Computed values

Compound	Space group	Case	Theory	Remark	Result	measured
K₆OSe₂	P-3m1	-	DFT (r2SCAN)	-	mean electron effective mass 0.34 m_e	-
Y3TiAl2O9	P-3m1	-	DFT-PBEsol	-	formation energy -3.24 eV/atom	-
KYHfTiO6	F-43m	on the lattice of KLaHfTiO6	TASK	-	computed band gap 3.23 eV	-
AgHF₂	P6₃/mmc	+2.4% biaxial strain in the (0001) plane	hybrid DFT (HSE06)	-	strain normal to the (0001) plane -2.762 %	-
Cu₂Pd₈Fe	C2/m	+2% biaxial strain in the (001) plane	DFT (r2SCAN)	-	volume 14.5 Å³/atom	-
C14 TiCr2	P63/mmc	-	rev-vdW-DF2	-	density of states within about 0.4 eV of the Fermi level 0.814 states/eV per atom	-
AgIr₇	Fm-3m	-	r2SCAN+rVV10	-	density of states within about 0.2 eV of the Fermi level 1.222 states/eV per atom	-
In3Ga3AsSb5	Pmm2	-	DFT-PBEsol	-	volume 24.2 Å³/atom	-
ZnNi₂Co	P4/mmm	-	MS1	-	formation energy -0.10 eV/atom	-
Hf4CO	Pmm2	-	DFT-PBEsol	-	density of states within about 0.4 eV of the Fermi level 0.446 states/eV per atom; energy relative to the I41md order 9.779 meV/atom	-
FeCo3Au3	Cm	-1.5% uniaxial strain along [100]	DFT (r2SCAN)	-	volume 14.1 Å³/atom	-
In3PAsSb	Pm	-3.6% uniaxial strain along [100], other dimensions held	B1WC	-	computed smallest direct gap 0.414 eV; median energy of the optical transitions 4.102 eV	-
Sr2La2NiW2O12	R-3m	at 10 GPa	DFT (r2SCAN)	-	net magnetic moment 0.11 μB/atom	Sr2La2NiW2O12 (R-3) at ambient pressure: saturation moment per atom 0.1016 μB (powder, 2 K, SQUID saturation magnetization)
K₂CN₂	I4/mmm	-	DFT (r2SCAN)	-	formation energy -0.58 eV/atom	-
SnS2	R-3m	+1.5% biaxial strain in the (10-10) plane, other dimensions held	r2SCAN+D3(BJ)	doubtful	hole mass (harmonic mean over directions) 1.405 m_e	-
GaInNa₂Se₄	Amm2	-	LAK	-	formation energy -0.99 eV/atom	-